Simulation summary

HSEsol+SOC predicts that ZrNiGe half-Heusler (110) (film 8.2 angstroms in thickness) has an E_vac − E_VBM of 3.90 eV. DFT-HSE06 predicts that RbCl3 (100) (P-1) (film 16.5 angstroms in thickness) has a computed direct band gap of 3.813 eV. PET-MAD-S 1.6 (machine-learned potential) predicts that SrCaGa2 (Amm2) (remark: doubtful: it relaxed to a cell whose proportions differ from the given one's by over 8%) has a V/N of 28.8 A^3/atom. DFT-PBEsol predicts that CaPt6B2 (P6/mmm) has an elastic stiffness constant C33 of 428.8 GPa, an elastic stiffness constant C44 of 13.58 GPa and a Poisson's ratio (Voigt–Reuss–Hill average) of 0.391. HLE17 predicts that a Se-for-Ga substitution in hexagonal YGaO3 (P6_3cm) (1 of 6 replaced) (remark: doubtful: differences from other cells or methods may come from unequal k-meshes, smearings or other settings) has a maximum local spin moment of 0.482 μB. PET-OMAD-S (machine-learned potential) predicts that a Ba-for-Ca substitution in CaTiNbIr2 (I-4m2) (1 of 5 replaced) has a ΔE_sub of 0.89 eV. SevenNet-0 (machine-learned potential) predicts that Sc4Pt2Ag (10-11) (R-3m) (film 3.9 angstroms in thickness) has a surface energy of 1.07 J m⁻². DFT-PBEsol gives Ti2Mo2Ru (110) (I4/mmm) (film 8.7 angstroms in thickness) a mean density of states in a window of roughly ±0.2 eV centred on EF of 0.745 states/eV per atom. r²SCAN+rVV10 predicts that a sheet of Pb2ZnO2Cl2 (C2/m) (2L) has an E_vac − E_VBM of 5.87 eV. TM predicts that a Na-for-Ni substitution (14-fold site) in Ti3Ni4 (R-3) (1 of 16 replaced) has a mean density of states in a window of roughly ±0.4 eV centred on EF of 0.954 states/eV per atom. DFT-r2SCAN predicts that Nb4W2Si3Ge (Amm2) has a compression modulus of 220 GPa. DFT (LDA) gives a (001) film of NiPt (about 8 Å thick) a mean density of states in a window of roughly ±0.2 eV centred on EF of 1.847 states/eV per atom, a spin polarization ratio near the Fermi energy of -32.33 % and a maximum local spin moment of 0.715 μB. PBEsol+DMFT predicts that the (110) surface of ScFeIrRh (F-43m) (8.7 Å film) has a largest persistent d-electron local moment in the paramagnet of 2.858 μB and a largest unscreened (instantaneous) d-shell local moment of 3.013 μB. OFR2 predicts that Zr3Ti5PN7 (C2) (far configuration) has a mean density of states in a window of roughly ±0.4 eV centred on EF of 0.431 states/eV per atom. DFT-r2SCAN predicts that Nb3Si5C8 (P3m1) has a mean density of states in a window of roughly ±0.4 eV centred on EF of 0.326 states/eV per atom. r²SCAN+D3(BJ) gives TaSn2S3Te2Se (Cm) a formation energy from the elements of -0.53 eV atom⁻¹. DFT-HSE06 gives a Mo-for-W substitution in WTi2SiC4 (P3m1) (1 of 4 replaced) a mean density of states in a window of roughly ±0.4 eV centred on EF of 0.251 states/eV per atom. r²SCAN+SOC predicts that the (0001) surface of ZrCu3 (P63/mmc) (6.3 Å film) has an E_vac − EF of 4.21 eV. r²SCANh predicts that Fe substituting for W in ZnWO4 (P2/c) (1 in 4) (remark: doubtful: the cell isn't fully relaxed) has a computed maximum bandgap in the neighbourhood of the Fermi energy of 1.510 eV, a net spin magnetisation per cell of 2 μB and a maximum local spin moment of 2.118 μB. DFT-HSE06 predicts that MgHgS2 (11-20) (R-3m) (film 3.9 angstroms in thickness) has a computed direct band gap of 3.902 eV. DFT-PBEsol predicts that Ba5Mg4In4 (C2/m) (remark: doubtful: it relaxed to a cell whose proportions differ from the given one's by over 8%) has a compression modulus of 26 GPa. DFT-HSE06 predicts that a Si-for-Bi substitution in tetragonal zircon BVO (1 of 6 replaced) (remark: doubtful) has a computed maximum bandgap in the neighbourhood of the Fermi energy of 2.551 eV. HSE06+D3(BJ) predicts that PdSe6Cl2 (P2_1/c) has a computed maximum bandgap in the neighbourhood of the Fermi energy of 1.952 eV and a computed ε(lowest unoccupied) − ε(highest occupied) of 1.952 eV. DFT-r2SCAN predicts that a (100) film of Y4Ru3Ni (around 7 Å thick, {110} surface in the parent cubic setting, substitutional Pt on the outermost Ni sites) has an E_vac − EF of 3.86 eV. DFT (LDA) gives Y5PtAu4 (101) (P4/mmm) (film 10.4 angstroms in thickness) an E_vac − EF of 3.10 eV. DFT-r2SCAN predicts that the (010) surface of Cs2BaI4 (C2/m) (5.1 Å film) has a surface energy of 0.14 J m⁻². r²SCAN0 gives Sc2SiGeO7 (Imma) (remark: doubtful: it includes the strain energy of another functional's geometry) a mixing energy relative to Sc2Si2O7 and Sc2Ge2O7 in the Fd-3m structure of 1.854 meV per atom. DFT-HSE06 predicts that LaScO3 (P-6m2) has a V/N of 18.5 A^3/atom. Experiment gives LaScO3 (Pnma) a volume of 13.31 Å³/atom (diffraction). DFT-r2SCAN predicts that SrLaIn (P6_3/mmc) has a formation energy from the elements of -0.50 eV atom⁻¹. DFT (LDA) gives the (110) surface of Ta2MoFe (Fm-3m) (6.6 Å film) (remark: doubtful) a computed energy band gap of 0.00 eV. DFT-PBEsol gives a Zr-for-Sc substitution in Sc2SbTe (R-3m) (1 of 14 replaced) a mean density of states in a window of roughly ±0.4 eV centred on EF of 0.522 states/eV per atom. HSE12s gives HfZrBiSb (11-20) (P-3m1) (film 10.3 angstroms in thickness) a mean density of states in a window of roughly ±0.2 eV centred on EF of 0.525 states/eV per atom.